Computed values

crystal & symmetry & case & method & remark & result & observed \\
\hline
Hf1 N3 Ti2 & P2₁/m & - & DFT (PBEsol) & - & lattice constant a 5.293 Å; lattice constant b 3.058 Å; lattice constant c 7.457 Å; density 8.702 g/cm³; mean distance to the nearest neighbour 2.114 Å; β of the conventional cell 90.22 ° & - \\
Al5 Co2 Ni1 Pt2 & Amm2 & uniaxially strained by -1.2% along [010] & MACE-MPA-0 (machine-learned potential) & - & volume 12.9 Å³/atom & - \\
Co1 Pt4 Zn1 & P4/mmm & - & PBEsol+DMFT & - & calculated band gap 0.00 eV & - \\
ZnSn2Se3 & Immm & - & hybrid DFT (HSE06) & - & calculated band gap 0.00 eV & - \\
Al1 As2 Ga4 P3 & Imm2 & - & DFT (PBEsol) & doubtful & electron effective mass 0.34 m_e & - \\
Hf3Ge2 & P4/mbm & -2.4% biaxial strain in the (001) plane & SG4 & - & volume 17.9 Å³/atom & - \\
B1 Ir1 & Cmcm & biaxial ε∥ = -1.5%, (010) plane & rev-vdW-DF2 & - & density of states within about 0.2 eV of the Fermi level 0.138 states/eV per atom & - \\
Be3 Cd4 S6 Se1 & R3m & - & DFT (PBEsol) & - & hole mass (harmonic mean over directions) 0.511 m_e & - \\
Ca1 Ir4 La2 Mg3 & C222 & - & DFT (PBEsol) & - & volume 21.1 Å³/atom & - \\
Ga4 Mn1 O8 Zn1 & F-43m & - & mBJ & - & magnetic moment 0.36 μB/atom & - \\
As1 Cl3 & R-3 & pressurized to 4 GPa & DFT (LDA) & doubtful: it relaxed to a cell whose proportions differ from the given one's by over 8% & volume 21.0 Å³/atom & - \\
InS & P63/mmc & - & r²SCAN+D3(BJ) & - & electron effective mass 0.18 m_e & InS (orthorhombic, Pnnm): electron mass = 0.4 m_e \\
rutile MgF₂ & P4₂/mnm & biaxial ε∥ = -3%, (001) plane & DFT (PBEsol) & without LO-TO splitting & highest zone-center phonon 549 cm-1 & unstrained MgF2 (P42/mnm): highest zone-centre phonon = 515 cm⁻¹ (polarized Raman scattering at room temperature) \\
C₁₆H₁₀ZnN₄O₂ & P-1 & uniaxially strained by +2.4% along [100] & GAM & doubtful & hole mass (harmonic mean over directions) 3.851 m_e & - \\
B2 Cd1 O4 & I4/m & uniaxially strained by -2.4% along [001] & DFT (r2SCAN) & - & electron effective mass 0.59 m_e & - \\
S1 Te5 Zn6 & P3m1 & biaxial ε∥ = -3%, (10-10) plane & DFT (r2SCAN) & - & calculated smallest direct gap 0.903 eV & - \\